compound, symmetry, case, method, remark, result, experimental value
ordered ScTa0.5Nb0.5O4, P2, -, mBJ, doubtful, hole effective mass (harmonic mean over directions) 2.961 mₑ, -
Ge2Ga2S5, P-3m1, -, LDA+SOC, -, electronic density of states near the Fermi level (within about 0.2 eV) 0.110 states/eV per atom, -
SnSi3Ge4, P-43m, -, GFN1-xTB (tight binding), without LO-TO splitting, highest Γ-point phonon frequency 334 cm⁻¹, -
MgZnSnO4, Imma, +1% biaxial strain in the (001) plane, rigid-ion Morse (force field), -, E_strain 1.351 meV atom⁻¹; direction-averaged in-plane stress σ_ip (positive for tension) 1.875 GPa, -
ScN, Fm-3m, under uniaxial strain of +1% in the [111] direction, MACE-MPA-0 (machine-learned potential), -, E_strain 1.452 meV atom⁻¹; axial stress under uniaxial loading (tensile positive) 4.039 GPa, -
FePS3, C2/m, -, LDA, not the ground state, largest on-site spin moment 2.963 μ_B, "ordered moment = 4.52 μB (monoclinic layered, single crystal, for Fe, 2 K, single-crystal neutron diffraction)"
YAP (YAlO3), -, -, PBEsol, -, volumetric mass density 5.373 g cm⁻³; mean nearest-neighbor separation 1.970 Å; cell length a 5.329 Å; lattice parameter b 7.364 Å; c lattice constant 5.162 Å; minimum Al–neighbor distance d_min 1.899 Å, "density = 5.35 g/cm³ (perovskite, from unit-cell volume), a = 5.32 Å (powder XRD, on the paper's own axes)"
FeAlNP, P3m1, with the lattice vectors of FeAlNAs, LDA, -, net magnetization 0.9 μB per atom, -
ordered Hf0.5Ti0.5O2, R-3m, -, PBEsol, -, hole effective mass (harmonic mean over directions) 0.644 mₑ, -
CsCl-type CuZr, -, under uniaxial strain of -0.5% in the [110] direction, SevenNet-0 (machine-learned potential), -, mean atomic volume 18 Å3/atom, -
ordered In0.25Ga0.75Se0.625S0.375, P3m1, -, LDA, doubtful: it includes the strain energy of another functional's geometry, enthalpy of formation -0.6 eV per atom, -
Fe6PtPd, P4/mmm, -, EAM (force field), -, lowest q = 0 optical phonon frequency ν_opt (minus sign if imaginary) 98.50 cm⁻¹, -